First-principles data

| Crystal | Symmetry | System | observed | Functional | Remark | Result |
|---|---|---|---|---|---|---|
| tetragonal CoCuAl2 | P4/mmm | - | - | SevenNet-0 (machine-learned potential) | - | VRH shear modulus G 35.04 GPa; E_VRH 96.25 GPa; c11 169.6 GPa; c12 114.4 GPa; c13 111.1 GPa; c33 139.7 GPa |
| trigonal TiAgAl | P3m1 | - | - | PBE | doubtful | VRH shear modulus G 34.00 GPa; E_VRH 91.59 GPa; c11 150.7 GPa; c12 81.80 GPa; ν_VRH 0.347; v_L (polycrystal) 4.931 km/s |
| rhombohedral In2PBr | R3m | - | - | PET-OMAD-S+D3(BJ) (machine-learned potential) | - | VRH shear modulus G 11.07 GPa; E_VRH 29.25 GPa; c11 54.10 GPa; c12 22.67 GPa; c13 12.87 GPa; c33 44.13 GPa |
| tetragonal Ba2ZrRuO6 | P4/mmm | - | - | SevenNet-0 (machine-learned potential) | - | VRH shear modulus G 72.97 GPa; E_VRH 188.2 GPa; c11 255.0 GPa; c12 94.20 GPa; c13 96.82 GPa; c33 256.7 GPa |
| rhombohedral ordered SnS0.5Se0.5 | R-3m | - | - | PET-OMat-S (machine-learned potential) | - | VRH shear modulus G 22.80 GPa; E_VRH 59.47 GPa; c11 81.14 GPa; c12 29.09 GPa; c13 42.53 GPa; c33 64.39 GPa |
| cubic copper(I) bromide | Fm-3m | - | - | GFN1-xTB (tight binding) | - | VRH shear modulus G 22.51 GPa; E_VRH 60.85 GPa; c11 107.0 GPa; c12 48.93 GPa; c44 18.97 GPa |
| tetragonal Sr2RuSnO6 | P4/mmm | - | - | MACE-MPA-0 (machine-learned potential) | not the ground state | VRH shear modulus G 72.84 GPa; E_VRH 188.5 GPa; c11 257.5 GPa; c12 103.3 GPa; c13 97.56 GPa; c33 260.2 GPa |
| orthorhombic AgCd2AlTe4 | Amm2 | - | - | MACE-MPA-0 (machine-learned potential) | - | VRH shear modulus G 11.59 GPa; E_VRH 31.34 GPa; highest Γ-point phonon frequency of the simulation cell 287.3 cm-1; relative energy vs. Pmm2 ordering -13.99 meV/atom; ν_VRH 0.352; v_L (polycrystal) 3.113 km/s |
| tetragonal SrPbSn2O6 | P4/mmm | - | - | PBEsol | - | VRH shear modulus G 90.46 GPa; E_VRH 228.5 GPa; c11 301.1 GPa; c12 90.25 GPa; c13 89.95 GPa |
| cubic Cr4GeS8 | F-43m | - | - | PET-OMat-S (machine-learned potential) | - | VRH shear modulus G 52.15 GPa; E_VRH 129.8 GPa; ν_VRH 0.245; v_L (polycrystal) 6.052 km/s; isotropic aggregate V_S 3.519 km/s; Θ_D (elastic) 458.6 K |
| open-framework Si (Si24) | Cmcm | - | Si (Fd-3m): shear modulus = 66.6 GPa (isotropic aggregate from single-crystal elastic constants), Young's modulus = 162 GPa, Poisson's ratio = 0.28 (298 K), microindentation hardness = 1100 kgf/mm² (293 K, as cast) | PBE | - | VRH shear modulus G 47.24 GPa; E_VRH 117.7 GPa; ΔE vs. the cubic diamond phase 90.32 meV/atom; ν_VRH 0.246; theoretical Vickers hardness (H_v, empirical model) 7.134 GPa |
| rhombohedral Rb4CrPtF12 | R-3m | - | - | PET-OMat-S (machine-learned potential) | - | VRH shear modulus G 6.37 GPa; E_VRH 16.83 GPa; c11 24.49 GPa; c12 11.56 GPa; c13 10.95 GPa; c33 24.85 GPa |
| cubic palladium | Fm-3m | - | shear modulus = 43 GPa (polycrystal, 298 K, coarse-grained, ultrasonic), Young's modulus = 124 GPa (fcc), C11 = 234.1 GPa (0 K, low-temperature limit), C12 = 176.1 GPa (fcc, 0 K), C44 = 71.7 GPa (at room temperature, on a single crystal) | GFN1-xTB (tight binding) | - | VRH shear modulus G 8.16 GPa; E_VRH 24.03 GPa; c11 151.6 GPa; c12 149.2 GPa; c44 21.65 GPa |
| monoclinic CoPtNi2 | C2/m | - | - | EAM (force field) | - | VRH shear modulus G 64.38 GPa; E_VRH 174.4 GPa; ν_VRH 0.355; v_L (polycrystal) 4.640 km/s; isotropic aggregate V_S 2.203 km/s; Θ_D (elastic) 325.7 K |
| Sc2InYN4 | P2/m | - | - | PET-MAD-S 1.6 (machine-learned potential) | - | VRH shear modulus G 120.7 GPa; E_VRH 294.9 GPa; ν_VRH 0.221; v_L (polycrystal) 7.623 km/s; isotropic aggregate V_S 4.561 km/s; Θ_D (elastic) 647.4 K |
| rhombohedral ordered Mg0.4Cd0.2Zn0.4O | R3m | ordering with R3m symmetry, 30% of pairs unlike | - | SevenNet-l3i5 (machine-learned potential) | - | VRH shear modulus G 34.42 GPa; E_VRH 93.90 GPa; c11 171.9 GPa; c12 85.74 GPa; c13 77.13 GPa; c33 214.5 GPa |
| monoclinic RbLuAg8Sb4 | C2/m | - | - | PET-OMAD-S (machine-learned potential) | - | VRH shear modulus G 18.99 GPa; E_VRH 51.38 GPa |
| tetragonal NaAuSe | P4/nmm | - | - | PBEsol | doubtful | VRH shear modulus G 14.04 GPa; E_VRH 38.04 GPa; c11 66.56 GPa; c12 30.50 GPa; c13 33.28 GPa; c33 64.57 GPa |
| trigonal AuAlSe2 | P3m1 | - | - | MACE-MPA-0 (machine-learned potential) | - | VRH shear modulus G 7.34 GPa; E_VRH 20.93 GPa; c11 51.25 GPa; c12 37.02 GPa; c13 47.96 GPa; c33 91.00 GPa |
| MnRuSn4 | I422 | - | - | SevenNet-0 (machine-learned potential) | - | VRH shear modulus G 13.56 GPa; E_VRH 38.26 GPa; c11 107.7 GPa; c12 59.68 GPa; c13 61.15 GPa; c33 77.71 GPa |
| rhombohedral ordered MnZr0.5Ti0.5O3 | R3 | - | - | rigid-ion Morse (force field) | - | VRH shear modulus G 66.46 GPa; E_VRH 172.0 GPa; c11 280.0 GPa; c12 116.3 GPa; c13 75.74 GPa; c33 192.1 GPa |
| orthorhombic RhPtO4 | Cmmm | - | - | SevenNet-0 (machine-learned potential) | - | VRH shear modulus G 65.72 GPa; E_VRH 179.9 GPa |
| CdBeSSe | P3m1 | - | - | PBE+D3(BJ) | - | VRH shear modulus G 25.02 GPa; E_VRH 66.25 GPa; c11 83.60 GPa; c12 43.44 GPa; c13 41.64 GPa |
| BaSrCrO3 | Imm2 | - | - | CHGNet 0.3.0 (machine-learned potential) | not the ground state; doubtful: it relaxed to a cell whose proportions differ from the given one's by over 8% | VRH shear modulus G 35.69 GPa; E_VRH 93.29 GPa; ν_VRH 0.307; v_L (polycrystal) 4.874 km/s; isotropic aggregate V_S 2.572 km/s; Θ_D (elastic) 335.1 K |
| orthorhombic RuCoNiGe6 | Imm2 | - | - | PET-OMat-S (machine-learned potential) | - | VRH shear modulus G 30.57 GPa; E_VRH 84.33 GPa |
| trigonal Ni2PCl | P3m1 | - | - | PET-OMat-S (machine-learned potential) | - | VRH shear modulus G 16.81 GPa; E_VRH 46.52 GPa; c11 69.67 GPa; c12 46.08 GPa; c13 63.53 GPa; c33 195.3 GPa |
| rhombohedral ordered ZnS0.4Se0.4Te0.2 | R3m | - | - | PET-MAD-S 1.6 (machine-learned potential) | - | VRH shear modulus G 30.12 GPa; E_VRH 77.81 GPa; c11 104.1 GPa; c12 44.86 GPa; c13 35.38 GPa; c33 120.9 GPa |
| trigonal Ga5AlAs5Sb | P3m1 | - | - | GFN1-xTB (tight binding) | doubtful: the k-mesh, or the interpolation on it, may be too coarse | VRH shear modulus G 20.12 GPa; E_VRH 54.07 GPa; c11 81.93 GPa; c12 56.37 GPa; ν_VRH 0.343; theoretical Vickers hardness (H_v, empirical model) 3.039 GPa |
| tetragonal Fe2Co3Cu3 | P4mm | - | - | SevenNet-0 (machine-learned potential) | - | VRH shear modulus G 50.18 GPa; E_VRH 136.4 GPa; c11 205.9 GPa; c12 162.4 GPa; c13 142.8 GPa; c33 171.1 GPa |
| trigonal Ga3PAs2 | P3m1 | keeping the In3PAs2 lattice | - | GFN1-xTB (tight binding) | - | VRH shear modulus G 23.72 GPa; E_VRH 54.98 GPa; c11 59.44 GPa; c12 12.44 GPa; c13 8.65 GPa; c33 63.42 GPa |
| rock-salt LaAs | Fm-3m | - | - | PBEsol | - | VRH shear modulus G 42.33 GPa; E_VRH 106.1 GPa; c11 169.8 GPa; c12 22.31 GPa; c44 28.67 GPa |
| cubic NaGe3 | Pm-3m | - | - | PBEsol | - | VRH shear modulus G 18.67 GPa; E_VRH 50.40 GPa; c11 77.66 GPa; c12 45.15 GPa; c44 20.48 GPa; Drude ħω_p (rms average over x, y and z) 9.636 eV |